rigid-ion Morse (force field) gives orthorhombic MgTiO3 (magnesium titanium oxide) (#63) (using the MgSiO3 cell parameters) (remark: without LO-TO splitting) a top optical phonon of 916 cm⁻¹. In experiments on unstrained MgTiO3 (R-3), the highest zone-centre phonon is 714 cm⁻¹ (powder, 293 K, Raman spectroscopy).

DFT-HSE06 predicts that tetragonal Ca-Mg-Cd compound CaMg2Cd3 (#123) (remark: without LO-TO splitting) has a top optical phonon of 194 cm⁻¹.

DFT-PBEsol gives rhombohedral La-Ni-Cu compound LaNiCu2 (#166) (remark: without LO-TO splitting) a top optical phonon of 251 cm⁻¹.

DFT-r2SCAN gives trigonal Ga5AlSb4As2 (#156) (remark: without LO-TO splitting) a top optical phonon of 344 cm⁻¹.

DFT-PBEsol gives tetragonal Re-Al-Sn compound ReAlSn (#129) (remark: without LO-TO splitting) a top optical phonon of 402 cm⁻¹.

DFT-HSE06 predicts that orthorhombic Nb-Ru-Ir-Co compound NbRuIrCo (#47) (biaxially strained by -0.8% in the (001) plane) (remark: without LO-TO splitting) has a top optical phonon of 232 cm⁻¹.

SevenNet-0 (machine-learned potential) predicts that BaAu2GaGe (I-4m2) (remark: without LO-TO splitting) has a top optical phonon of 142 cm⁻¹.

Stillinger-Weber (force field) predicts that trigonal ordered Cd0.625Hg0.375S (#156) (remark: without LO-TO splitting) has a top optical phonon of 378 cm⁻¹.

vdW-DF-cx gives tetragonal LaBi2O4Br (#123) (remark: without LO-TO splitting) a top optical phonon of 499 cm⁻¹.

DFT-HSE06 predicts that CuInCl4 (I-4) (remark: doubtful: it relaxed to a cell whose proportions differ from the given one's by over 8%; without LO-TO splitting) has a top optical phonon of 315 cm⁻¹.

DFT-PBEsol gives Sr2RuCuSi2 (P-4m2) (remark: without LO-TO splitting) a top optical phonon of 364 cm⁻¹.

DFT-PBEsol predicts that alpha-Zn2V2O7 (+1.5% shear deformation between [010] and [100]) (remark: without LO-TO splitting) has a top optical phonon of 964 cm⁻¹.

DFT-PBEsol gives hexagonal Y-Ni-Ga compound YNi2Ga (#194) (remark: without LO-TO splitting) a top optical phonon of 255 cm⁻¹.

DFT-r2SCAN gives triclinic Na2La4Ta2S11O (#1) (at 6 gigapascals) (remark: without LO-TO splitting) a top optical phonon of 637 cm⁻¹.

DFT-r2SCAN predicts that Mo2Rh (Fd-3m) (remark: without LO-TO splitting) has a top optical phonon of 270 cm⁻¹.

PET-OMat-S (machine-learned potential) predicts that orthorhombic Sn3C (tin carbide) (#44) (remark: without LO-TO splitting) has a top optical phonon of 1485 cm⁻¹.

rev-vdW-DF2 gives hexagonal PdO2 (palladium oxide) (#186) (biaxially strained by +1.5% in the (0001) plane) (remark: without LO-TO splitting) a top optical phonon of 569 cm⁻¹.

DFT-PBEsol gives cubic Ti-Ni-Cu-Al compound TiNiCuAl (#216) (biaxially strained by -1% in the (001) plane) (remark: without LO-TO splitting) a top optical phonon of 321 cm⁻¹.

PET-OMat-S (machine-learned potential) gives tetragonal Ir-Pt-Pd compound IrPt2Pd (#123) (using the CoPt2Pd cell parameters) (remark: without LO-TO splitting) a top optical phonon of 218 cm⁻¹.

DFT-PBEsol predicts that BaMg2S3 (P-3m1) (remark: without LO-TO splitting) has a top optical phonon of 342 cm⁻¹.

DFT-PBEsol predicts that Ru2Rh (P-6m2) (remark: without LO-TO splitting) has a top optical phonon of 270 cm⁻¹.

PET-OMAD-S (machine-learned potential) predicts that RbMgAuTe2 (Cmme) (remark: without LO-TO splitting) has a top optical phonon of 281 cm⁻¹.

DFT-PBEsol gives monoclinic CaMg3Se4 (calcium magnesium selenide) (#8) (at 1 gigapascals) (remark: without LO-TO splitting) a top optical phonon of 311 cm⁻¹.

DFT-r2SCAN predicts that monoclinic InAl3Ga2N6 (indium aluminum gallium nitride) (#8) (biaxially strained by -1.5% in the (001) plane) (remark: without LO-TO splitting) has a top optical phonon of 784 cm⁻¹.